Computed values

- ordered Hf₀.₅Zr₀.₅Se₁.₅S₁.₅ (Pm): HSE06 calculated E_gap 1.2 eV
- I-WCu₂Se₄: HSE06 calculated E_gap 2.0 eV
- RbOH (P4/nmm): r2SCAN calculated E_gap 4.4 eV
- Al₄RhSrSi₂ (P4/mmm): r2SCAN calculated E_gap 0.0 eV
- ZnLiP (P4/nmm): HSE06 calculated E_gap 1.8 eV; vs experiment: ZnLiP (F-43m): band gap = 2.04 eV (optical measurement at room temperature)
- InMg₃ (I4/mmm): r2SCAN calculated E_gap 0.0 eV; vs experiment: InMg3 (AuCu3 type, Pm-3m): band gap = 0 eV (a metal, no gap)
- AgSbTe₂ (P3m1): HSE06 calculated E_gap 0.7 eV; vs experiment: AgSbTe2 (Fm-3m): band gap = 0.01 eV (very narrow gap, indirect)
- GaCaTeBr₃ (P3m1): HSE06 calculated E_gap 2.7 eV
- Zn₂SeCl₂ (I4̄m2): HSE06 calculated E_gap 3.6 eV
- SrCaGe (Pnma): HSE06 calculated E_gap 0.8 eV
- ordered Ba₀.₂₅Sr₀.₂₅Ca₀.₅Te (P6₃/mmc): HSE06 calculated E_gap 2.2 eV
- CdAsS₃ (C2/m): HSE06 calculated E_gap 2.6 eV
- NbSr₂O₃N (Immm): DD-r²SCANH with spin-orbit coupling calculated E_gap 1.5 eV
- AgCa₂LiP₂ (Pnma): HSE06 calculated E_gap 1.4 eV
- LiTaOF4 (Cc): GW (G0W0@r²SCAN) calculated E_gap 7.7 eV
- K2SnH2S3 (P1): HSE06 calculated E_gap 2.9 eV
- BeCdSiO₄ (I4̄): r2SCAN calculated E_gap 3.7 eV
- Ag₃Cs₂Br₇ (Pm): HSE06 calculated E_gap 1.9 eV
- Ag₂BaO₄ (I4₁/a): HSE06 calculated E_gap 2.5 eV
- TiO2(B) (C2/m): HSE06 calculated E_gap 4.4 eV; vs experiment: band gap = 3.0 eV (TiO2 (B), n-type)
- WTa₂Si₆ (C222): rev-vdW-DF2 calculated E_gap 0.0 eV
- TaNaO₃ (R3̄c): r²SCAN+rVV10 calculated E_gap 3.3 eV; vs experiment: TaNaO3 (phase not stated): band gap = 4.0 eV (powder, NiO-loaded photocatalyst)
- Sb₂O₃ (C2/m): HSE06 calculated E_gap 3.8 eV; vs experiment: Sb2O3 (senarmontite, Fd-3m): band gap = 4.2 eV
- ordered Cs₀.₇₅Na₀.₂₅Ge (Cmcm): HSE06 calculated E_gap 1.6 eV